{"formula": "InAlAsSb(110) slab", "sg": "Pmn21", "case": "7.5 Å film", "xc": "N12-SX", "theoretical band gap [eV]": 1.80}
{"formula": "CsRbCuAuCl6", "sg": "I-4m2", "xc": "mBJ", "theoretical band gap [eV]": 0.40}
{"formula": "Hf12Co3Pt", "sg": "Fm-3", "xc": "r2SCAN", "theoretical band gap [eV]": 0.00}
{"formula": "Mg2HgZn2Se5", "sg": "R3m", "xc": "PBEsol", "theoretical band gap [eV]": 0.53}
{"formula": "HfAgZn(110) slab", "sg": "I4mm", "case": "10.8 Å film", "xc": "mBEEF", "theoretical band gap [eV]": 0.00}
{"formula": "Tl2CuCl2Br2", "sg": "I4/mmm", "xc": "r2SCAN", "theoretical band gap [eV]": 0.00}
{"formula": "Sc2Cu2Bi(101) slab", "sg": "P4/mbm", "case": "5.0 Å film", "xc": "r2SCAN+SOC", "theoretical band gap [eV]": 0.00}
{"formula": "L21 VNi2Al(110) slab", "case": "10.1 Å film", "xc": "HSE06", "theoretical band gap [eV]": 0.00, "measured": "bulk VNi2Al (Heusler, Fm-3m): band gap = 0 eV (a metal, no gap)"}
{"formula": "As2O3", "sg": "P21", "case": "two-dimensional structure, 2 layers", "xc": "HSE12", "theoretical band gap [eV]": 5.28, "measured": "bulk As2O3 (monoclinic, P21/c): band gap = 4.0 eV"}
{"formula": "MoWS2Se2", "sg": "P2/m", "xc": "rev-vdW-DF2", "theoretical band gap [eV]": 0.84, "measured": "MoWS2Se2 (alloy, P63/mmc): optical gap = 1.74 eV (nanostructure, UV-Vis absorbance)"}
{"formula": "Co6AgIrAl8", "sg": "Pm-3m", "xc": "r2SCAN-L", "theoretical band gap [eV]": 0.00}
{"formula": "LaRhSi2", "sg": "Cmcm", "xc": "SOGGA", "theoretical band gap [eV]": 0.00, "measured": "band gap = 0 eV (oC16 (CeNiSi2 type), a metal, no gap)"}
{"formula": "SrScSn(100) slab", "sg": "P4/nmm", "case": "4.8 Å film", "xc": "PBEsol", "theoretical band gap [eV]": 0.00}
{"formula": "TiW4", "sg": "I4/m", "xc": "r2SCAN+SOC", "theoretical band gap [eV]": 0.00}
{"formula": "Cs2IBr3F2", "sg": "I4mm", "xc": "r2SCAN", "theoretical band gap [eV]": 2.06}
{"formula": "Ca6Cu2PdAu3", "sg": "Cmmm", "xc": "HSEsol", "theoretical band gap [eV]": 0.00}
{"formula": "Zr2N2Se(10-11) slab", "sg": "P63/mmc", "case": "12.2 Å film", "xc": "PBEsol", "theoretical band gap [eV]": 1.07}
{"formula": "Ga2AlP2Sb(010) slab", "sg": "Cm", "case": "4.0 Å film", "xc": "N12-SX", "theoretical band gap [eV]": 2.46}
{"formula": "Pt3AuZn4(110) slab", "sg": "P4/mmm", "case": "10.1 Å film", "xc": "HSE06", "theoretical band gap [eV]": 0.00}
{"formula": "LaPdGeP(100) slab", "sg": "P4/nmm", "case": "12.5 Å film", "xc": "HSE12s", "theoretical band gap [eV]": 0.00}
{"formula": "Sn2OFBr(110) slab", "sg": "Cmme", "case": "5.1 Å film", "xc": "r2SCAN+D3(BJ)-ATM", "theoretical band gap [eV]": 2.89}
{"formula": "SrAu2ZnSn", "sg": "I-4m2", "xc": "PBEsol", "theoretical band gap [eV]": 0.00}
{"formula": "Hf2VS4Se2", "sg": "C2/m", "case": "sheet, 1 layer", "xc": "HSE06+D3(BJ)", "remark": "doubtful", "theoretical band gap [eV]": 0.57}
{"formula": "TaNiAl2(110) slab", "sg": "P4/mmm", "case": "4.0 Å film", "xc": "HSE06", "theoretical band gap [eV]": 0.00}